Simulation summary

DD-r²SCANH run on hexagonal zinc telluride [P6₃mc], [11̄00], [112̄0] shear strain component = +5.4% finished: calculated bandgap = 2.3 eV; vs observed: ZnTe (P63mc): band gap 2.3 eV (nanostructure, micro-photoluminescence of single nanowires at room temperature)
MACE-MPA-0 (machine-learned potential) run on europium palladium platinum germanide (Eu₂PdPtGe₆) [Amm2] finished: minimum optical phonon frequency ω_min at the Γ point (imaginary modes negative) = 57.80 cm⁻¹
EAM (force field) run on Ni3Pd [I4/mmm] (remark: without LO-TO splitting) finished: highest optical phonon frequency at Γ = 280 cm⁻¹
PET-MAD-S 1.6 (machine-learned potential) run on ordered CuGa₂AsSe₁.₅S₀.₅ [C2] finished: transverse sound velocity v_t of the polycrystalline aggregate = 2.514 km s⁻¹, Debye temperature derived from elastic moduli = 299.1 K
RS-DDH run on OsK₂O₂Br₂Cl₂ [Fmmm] finished: calculated bandgap = 4.7 eV
HISS run on lanthanum zinc arsenide (LaZnAs) [P6₃/mmc] finished: compression modulus = 78 GPa
SCAN run on ordered Sn₀.₅Ge₀.₂₅Si₀.₂₅ [Pmm2], at 2 GPa finished: calculated bandgap = 0.0 eV
MACE-MPA-0 (machine-learned potential) run on lithium cadmium tin bromide (Li₂CdSnBr₆) [R3] finished: cell volume per atom = 29 Å³ per atom